DFT results

We ran GGA-PBEsol on ordered Ge2.5Si1.5C (Cm) and found that its density of states within about 0.4 eV of the Fermi energy is 0.082 states/eV per atom.

We ran GGA-PBEsol on the (110) chalcopyrite AgInSe2 surface (6.6 Å thick) (remark: doubtful: it includes the strain energy of another functional's geometry) and found that its surface energy γ is 0.4 J m-2.

When the (110) cubic CdS surface (F-43m) (4.2 Å thick) is calculated with vdW-DF-cx, the VBM depth below vacuum is 6.1 eV. In the lab, CdS (phase not stated) shows an ionisation energy of 6.7 eV (single crystal, (110) face, 1x1 surface).

We ran GGA-PBEsol on ScZnInO4 (R3m) and found that its electron effective mass is 0.25 m_0.

We ran HSE06@PBE on the (010) AlTaO4 surface (Pbcn) (5.6 Å thick) and found that its VBM depth below vacuum is 8.8 eV.

We ran PBEsol+D3 on a nanosheet of Janus SnSSe (2-layer stack) (remark: doubtful) and found that its VBM depth below vacuum is 6.6 eV.

We ran GGA-PBE on the (010) ordered W0.8Mo0.2 surface (Fmmm) (9.0 Å thick) and found that its average nearest-neighbor distance is 2.690 Å, its slab thickness between the outermost nuclei is 6.614 Å and its smallest interatomic separation is 2.681 Å.

When the neutral point defect V_{Fe} in zuktamrurite (FeP2) (24-atom host supercell, P-rich regime) is calculated with r²SCAN, the E_form is 2.3 eV.

We ran DFT-LDA on a nanosheet of ordered GaTe0.5Se0.5 (R3m) (4-layer stack) and found that its cleavage energy Ecl is 0.2 J m-2.

When face-centered cubic Co is calculated with GGA-PBE, the cell volume per atom is 11 Å3/atom. In the lab, Co (Fm-3m) shows a volume of 11.17 Å³/atom (diffraction).

When the neutral point defect V_{Si} (site 3 of 3) in ordered Ge0.25Si0.75 (Pmm2) (+1% biaxial strain in the (100) plane (cubic {110}), 32-atom supercell) is calculated with RPBE, the computed HOMO-LUMO energy gap ΔEHL is 0.000 eV.

We ran GGA-PBEsol on the neutral point defect Li_{i} in ordered Ga0.5Al1.5O3 (R3) (40 atoms/cell) and found that its maximum change in position of a host atom is 0.293 Å.

We ran PBE+D3 on the (001) rock-salt CaSe surface (5.9 Å thick) and found that its surface energy γ is 0.6 J m-2.

We ran LAK on the point defect C_{N} (site 2 of 4) in GeSi2N4 (Cc) (doped with 12.5% carbon) and found that its computed largest spacing between adjacent energy levels near the Fermi level is 2.227 eV and its computed HOMO-LUMO energy gap ΔEHL is 0.000 eV.

We ran PBE+U+D3(BJ)-ATM on ordered Hf0.5Ti0.5Sn0.5Si0.5O4 (I-4m2) (remark: doubtful) and found that its hole eff. mass (directional harmonic avg.) is 1.506 m_0.

When IrPtRh4Co6 (P1) is calculated with GGA-PBEsol, the net spin moment is 1.1 Bohr magnetons per atom.

We ran rSCAN on the point defect Sb_{Ge} in ordered Ge0.125Si0.875 (R3) (1/4 substitution) and found that its density of states within about 0.4 eV of the Fermi energy is 0.157 states/eV per atom.

We ran GGA-PBEsol on Hg substituting for In (site 2 of 3) in In3Al2As5 (R3m) (1 in 12) and found that its substitutional energy is 1.0 eV.

We ran optB88-vdW on the (001) surface of MnP-type NiSi (Pnma) (11.0 Å film) and found that its work function is 4.6 eV. In experiments on NiSi (Pnma), the work function is 4.84 eV.

When the (100) ordered PbS0.25Se0.5Te0.25 surface (C2/m) (14.2 Å thick) is calculated with PBE0@PBE, the electron affinity χ is 3.8 eV.

When a (110) slab of MoCoSi (thickness ≈ 8 Å, indices referred to the ordered cell, Pt substituted for the outermost Co) is calculated with AM05, the density of states within about 0.2 eV of the Fermi energy is 0.629 states/eV per atom, the spin polarization near the Fermi level is 42.81 % and the largest single-site spin moment (m_max) is 0.457 Bohr magnetons.

We ran MS2 on CSiO4 (P321) (remark: doubtful: it includes the strain energy of another functional's geometry) and found that its enthalpy of formation is -1.5 eV/atom.

We ran MACE-MPA-0 (machine-learned potential) on LuLaB8 (Pmc21) and found that its cell volume per atom is 10 Å3/atom.

We ran GGA-PBE on the (010) ordered Hf0.5Ti0.5O2 surface (P21/m) (7.7 Å thick) and found that its electron affinity χ is 3.5 eV.